With r2SCAN meta-GGA, we obtain for MnAs2O6 in P-31m (spins parallel) a largest spin moment on one atom of 4.489 μB. Calculations on Al5CoTi2 in P4/mmm (external pressure of 3 GPa) with r2SCAN meta-GGA yield a density of states within about 0.2 eV of the Fermi level of 0.455 states/eV per atom, a spin polarisation near the Fermi level of -30.06 % and a largest spin moment on one atom of 1.394 μB. With PBEsol+SOC, we obtain for Au4V in C2/m (strained +3.6% in shear between [010] and [100]) a magnetic moment of 0.00 μB/atom. Experiment gives unstrained Au4V (phase not stated) a saturation moment per atom of 0.166 μB (4.2 K, at 44 kOe, ordered by annealing under compression). With DFT (PBEsol), we obtain for SrKCO3F in P-6m2 (under biaxial strain of -3% in the (0001) plane) a lattice constant a of 5.081 Å, a lattice constant c of 4.750 Å, a density of 3.218 g/cm³, a mean distance to the nearest neighbour of 1.830 Å, a shortest distance from F to its first shell of neighbours of 2.375 Å and a longest distance from F to its first shell of neighbours of 2.375 Å. Measurements on unstrained SrKCO3F (P-6m2) find a = 5.26, c = 4.696 Å. With vdW-DF2, we obtain for ordered TiSe0.25Te1.75 in P3m1 a volume of 31.5 Å³/atom. With r2SCAN meta-GGA, we obtain for Ag4Ge2S4TeSe in Cm (under biaxial strain of -2% in the (001) plane) a volume of 23.8 Å³/atom. With DFT (PBEsol), we obtain for silver bifluoride in P63/mmc (under biaxial strain of +2.4% in the (0001) plane) a volume of 14.0 Å³/atom. With DFT (PBEsol), we obtain for CuAu-type copper indium sulfide a volume of 20.8 Å³/atom. Experimentally, CuInS2 (I-42d) has a volume of 21.04 Å³/atom (diffraction). With DFT (PBEsol), we obtain for FeIrNi6 in P4/mmm a density of states within about 0.2 eV of the Fermi level of 1.476 states/eV per atom, a spin polarisation near the Fermi level of -46.43 %, a largest spin moment on one atom of 2.869 μB, an orbital moment of the most magnetic element of 0.044 μB, a shear modulus (Hill average) of 100.2 GPa and a Young's modulus (Hill average) of 263.1 GPa. Calculations on ScBi3Sb2Te9 in P3m1 with MACE-MPA-0+D3(BJ) (machine-learned potential) yield a volume of 32.2 Å³/atom. Calculations on BiBaAsO6 in P312 with r2SCAN meta-GGA yield a formation energy of -1.72 eV/atom. Calculations on Co5Ru in Cmmm with DFT (PBEsol) yield a volume of 10.8 Å³/atom. With DFT (PBEsol), we obtain for MoNiCo2O6 in R3 a magnetic moment of 0.39 μB/atom. Calculations on ordered Mg0.5Zn0.5O in R-3m with SevenNet-0 (machine-learned potential) yield a volume of 9.9 Å³/atom. With TPSS, we obtain for CdHgSSe in P3m1 (remark: doubtful: the gap is so narrow that the bands may be crossed or inverted) a theoretical smallest direct gap of 0.019 eV. Calculations on Hg3BeSe3Te in Amm2 with DFT (PBEsol) yield a formation energy of -0.20 eV/atom.